- CoNi₂Cl₅Br (Cm): TASK calculated band gap Eg 1.33 eV
- SnPtS₂Se₂ (C2/m), 2D sheet, N = 2 layers: PBE+D3(BJ) average nearest-neighbour interatomic distance 2.481 angstrom, thickness d from the bottommost to the topmost atom 8.865 angstrom, mean interlayer spacing ⟨d⟩ 5.708 angstrom
- orthorhombic Sb2Se3 (Pnma), sheet, 1 layer: HSE06@PBE E_vac − E_VBM 5.50 eV [experiment: Sb2Se3 (orthorhombic, Pbnm setting, Pnma): ionisation energy 5.13 eV ((100) face, XPS valence band edge and secondary electron cut-off)]
- Ga5NP3As (Imm2), (100) surface, 5.6 Å film: r²SCAN0 calculated direct band gap 1.745 eV
- Nb₂CN (P6̄m2), substitutional Cl on the C site, 1-in-12 replacement: r²SCAN+D3(BJ)-ATM electronic density of states near the Fermi level (within about 0.4 eV) 0.428 states/eV per atom
- (010) TaNbAsP surface (Imm2), 5.1-Å-thick slab: PBEsol (remark: doubtful: it includes the strain energy of another functional's geometry) surface energy γ 2.89 J m⁻²
- (010) TiO₂ surface (Pnma), 5.5-Å-thick slab: LDA E_vac − E_CBM 4.59 eV [experiment: TiO2 (phase not stated): electron affinity 4.1 eV]
- K₃TaO₈ (I4̄2m), substitutional Ti on the Ta site, 1-in-4 replacement: r²SCAN lattice parameter along the a axis 6.807 angstrom, lattice parameter c 7.742 angstrom, average distance from the dopant site to its 8 nearest neighbors 1.994 angstrom, change in average atomic volume -0.472 %
- ordered AlP₀.₅As₀.₅ (R3m): PBEsol second-order elastic constant C13 42.47 GPa, second-order elastic constant C33 152.8 GPa, second-order elastic constant C44 37.23 GPa
- SnGeCSi₉ (Cm), substitutional Co on the Si site (site 6 of 9), dopant: Co, 5.56%: PBEsol average distance from the dopant site to its 4 nearest neighbors 2.182 angstrom, change in average atomic volume -6.303 %
- HfZrNbN3 (P3m1), (11-20) surface, 6.4 Å film: r²SCAN calculated band gap Eg 0.00 eV
- WSiGe (Pmmn): r²SCAN cell volume per atom 14.2 A^3/atom
- ZrMoP₂ (Imm2): WC cell volume per atom 16.1 A^3/atom
- LaAu2Si2 (I4/mmm): AM05 electronic density of states near the Fermi level (within about 0.2 eV) 0.285 states/eV per atom
- In₅GaN₄As₂ (P31m), substitutional Se on the As site, 1-in-6 replacement: MACE-MPA-0+D3(BJ) (machine-learned potential) substitution energy -0.43 eV
- (001) fcc Pb surface, 14.8-Å-thick slab: PBEsol E_vac − EF 3.87 eV [experiment: Pb (fcc, Fm-3m): work function 4.25 eV (photoelectric emission)]
- (110) cubic BAs surface, 21.9-Å-thick slab: SCAN E_vac − E_CBM 4.75 eV
- tetradymite-type Bi2SeTe2 (R-3m): r²SCAN calculated direct band gap 0.517 eV [experiment: band gap 0.3 eV (n-type)]
- Mn₄Ru₂SiGe (P4̄m2): PBEsol (remark: doubtful) cell volume per atom 12.0 A^3/atom
- ordered K₀.₅Na₀.₅Au (P4/mmm): LDA electronic density of states near the Fermi level (within about 0.2 eV) 0.151 states/eV per atom, average Fermi velocity 6.499 10⁵ m/s
- diamond cubic Si (Fd-3m), (111) surface, 9.4 Å film, hydrogen-capped: SCAN surface energy γ relative to the bulk crystal and gas-phase H₂ 0.111 J m⁻²
- NaAlSi, (100) surface slab, ~8 Å thick, outermost Al replaced by Tl: r²SCAN+D3(BJ) E_vac − EF 3.70 eV
- CuAl₂O₄ spinel: optB86b-vdW calculated band gap Eg 0.00 eV
- (100) ordered Mg₀.₂Zn₀.₈S surface (I4̄), 12.8-Å-thick slab: PBEsol average nearest-neighbour interatomic distance 2.258 angstrom, separation of the film's two opposite outermost atomic planes 12.61 angstrom, shortest interatomic contact 2.124 angstrom